Sc8MnCu2 [C2/m]
functional: MACE-MPA-0 (machine-learned potential)
polycrystalline shear modulus in the Voigt-Reuss-Hill approximation: 28.70 GPa
VRH Young's modulus: 75.14 GPa
Poisson's ratio (Voigt–Reuss–Hill average): 0.309
longitudinal wave speed c$_{L}$ in a polycrystal: 5.093 km s⁻¹
polycrystalline shear wave velocity: 2.679 km s⁻¹
θ$_{D}$ from the mean sound velocity: 326.1 K

ZnGaAlS$_{4}$ [I$\bar{4}$]
functional: DFT-r2SCAN
formation energy: -1.05 eV/atom

AlN [F-43m], at 3 GPa
functional: vdW-DF-cx
volume per atom: 10.5 Å³ per atom
lab value: AlN (P63mc) at ambient pressure: volume = 10.43 Å³/atom (diffraction)

Ca$_{3}$Ni$_{2}$O$_{6}$ [R$\bar{3}$c]
functional: MACE-MPA-0 (machine-learned potential)
remark: without LO-TO splitting
maximum zone-center phonon frequency (no LO-TO splitting): 572 1/cm

Yb$_{3}$PbC [Pm$\bar{3}$m]
functional: r2SCAN+rVV10
average DOS within approximately ±0.2 eV of the Fermi level: 1.397 states/eV per atom

ordered Nb$_{3}$Mo$_{0.25}$W$_{0.75}$ [I4/mmm], under biaxial strain of -1% in the (001) plane
functional: DFT-r2SCAN
strain perpendicular to the (001) plane: 0.985 %

ZnHg3STe3 [Pmm2]
functional: DFT-HSE06
theoretical VBM–CBM gap: 0.25 eV

tetragonal Ag₂BeHfS₄ [I4̄2m, no. 121]
functional: DFT-r2SCAN
polycrystalline shear modulus in the Voigt-Reuss-Hill approximation: 14.54 GPa
VRH Young's modulus: 40.76 GPa
C$_{11}$: 86.39 GPa
C$_{12}$: 65.32 GPa
C$_{13}$: 58.55 GPa

CrNi$_{3}$Te$_{4}$ [R3m], 120° spin-spiral state
functional: DFT-HSE06
maximum spin magnetic moment on a single atom: 2.888 Bohr magnetons

tetragonal Cs₂PtCl₄IBr [I4mm, No. 107]
functional: DFT-PBEsol
electron effective mass m*: 0.51 m0

TaTi4W5 [P4/mmm]
functional: PET-MAD-S 1.6 (machine-learned potential)
polycrystalline shear modulus in the Voigt-Reuss-Hill approximation: 33.89 GPa
VRH Young's modulus: 96.18 GPa
C$_{11}$: 234.4 GPa
C$_{12}$: 177.2 GPa
C$_{13}$: 183.8 GPa
C$_{33}$: 223.4 GPa

NbB3 [R-3m]
functional: SCAN
remark: doubtful: it includes the strain energy of another functional's geometry
formation energy: -0.45 eV/atom

BaAgN [C2/c]
functional: DFT-PBEsol
volume per atom: 22.0 Å³ per atom

m-LaNbO$_{4}$
functional: DFT-HSE06
volume per atom: 13.9 Å³ per atom
lab value: volume = 13.85 Å³/atom (diffraction)

MnPt5Sb [P4/mmm]
functional: DFT-HSE06
average DOS within approximately ±0.2 eV of the Fermi level: 0.323 states/eV per atom
spin polarization near E$_{F}$: 5.72 %
maximum spin magnetic moment on a single atom: 4.385 Bohr magnetons

VNbCo$_{6}$ [P$\bar{6}$m2]
functional: DFT-HSE06
remark: doubtful: it includes the strain energy of another functional's geometry
formation energy: 0.40 eV/atom